GGA-PBE predicts that Ti2CN (space group #123) (under biaxial strain of +0.5% in the (100) plane) has a unit-cell parameter c of 4.310 Å, a theoretical density of 5.088 g/cm³, an average nearest-neighbor distance of 2.147 Å, a shortest Ti–neighbor distance in the first coordination shell of 2.147 Å, a maximum first-shell Ti–neighbour separation r_max of 2.155 Å and a strain perpendicular to the (100) plane of -0.269 %.
GGA-PBE gives Mg2SnSiO6 (space group #146) (+3.6% [0001] uniaxial strain, lateral dimensions fixed) a minimum optical phonon frequency ω_min at the Γ point (imaginary modes negative) of 176.0 1/cm, a mean clamped-ion dielectric constant of 3.579, a n_∞ (orientational average) of 1.892 and a refractive index difference n_e − n_o of -0.098.
DFT-LDA predicts that KYScTaO6 (space group #99) (remark: doubtful) has a m_e* of 0.40 m_0.
GFN1-xTB (tight binding) gives TiGeSi4N8 (space group I-4) a C33 of 253.9 GPa, a C44 of 97.56 GPa, a Poisson's ratio (Hill) of 0.315, a polycrystalline longitudinal elastic wave velocity v_l of 8.613 km s⁻¹, a v_t (polycrystal) of 4.474 km s⁻¹ and a θ_D from the mean sound velocity of 677.3 K.
WC predicts that Si3C (space group #115) (under biaxial strain of +1.2% in the (001) plane) has a D(E) averaged from about 0.2 eV below to about 0.2 eV above E_F of 0.094 states/eV per atom.
GGA-PBEsol gives Ti2S3Te (space group R-3m) a formation energy per atom of -1.16 eV/atom.
PBE+rVV10L predicts that V3Mn (space group #65) has a D(E) averaged from about 0.2 eV below to about 0.2 eV above E_F of 0.967 states/eV per atom.
MACE-MPA-0 (machine-learned potential) predicts that Li2PdO2 (space group #15) has an atomic volume of 11.0 Å³/atom. In the lab, Li2PdO2 (Immm) shows a volume of 10.41 Å³/atom (diffraction).
HSE06@PBE gives HgGa2S4 (space group #82) (in the HgGa2Se4 lattice) a calculated E_gap of 2.15 eV. When unstrained HgGa2S4 (I-4) is measured, the band gap is 2.84 eV.
GGA-PBEsol gives BaLaCo2O6 (space group #123) (ferromagnetic (001) sheets with alternating magnetization) an atomic volume of 11.3 Å³/atom.
PBE+D3(BJ) predicts that TaSbSe5 (space group #6) (pressurized to 2 GPa) has a calculated E_gap of 0.00 eV.
GGA-PBE predicts that ErCo6Al6 (space group #71) has a unit-cell parameter a of 4.973 Å, a b-axis length of 8.263 Å and a unit-cell parameter c of 8.534 Å.
r2SCAN+rVV10 predicts that trigonal Se (space group P3221) (-1% biaxial strain in the (0001) plane) has an atomic volume of 26.4 Å³/atom. Experiment gives unstrained Se (P3121) a volume of 26.10 Å³/atom (diffraction).
HSE06@PBE predicts that K2Na2OI2 (space group #139) has a calculated E_gap of 2.99 eV.
GGA-PBEsol predicts that Ga3PAsSb (space group #156) (in the In3PAsSb lattice) (remark: without LO-TO splitting) has a highest-frequency Γ mode without LO–TO splitting of 263 1/cm.
PBE+U predicts that Mn3PbSO8 (space group #43) has a max. atomic spin moment m_s of 4.540 Bohr magnetons.